Calculated properties

When HT-lithium cobalt oxide ((11-20) in-plane biaxial strain of -1%) is calculated with PET-MAD-S 1.6 (machine-learned potential), the E_strain is 1.580 meV/atom and the avg. in-plane stress (+ = tension) is -3.277 GPa. We ran WC on bismuth vanadate [P-4m2] and found that its mean atomic volume is 11.7 Å^3/atom. In experiments on BiVO4 (Pbcn), the volume is 13.51 Å³/atom (diffraction). We ran rev-vdW-DF2 on MnVS3 [C2/m] and found that its ΔHf is -0.74 eV atom⁻¹. We ran LDA on Cd2SSe [P-4m2] and found that its electron effective mass m* is 0.06 m_e.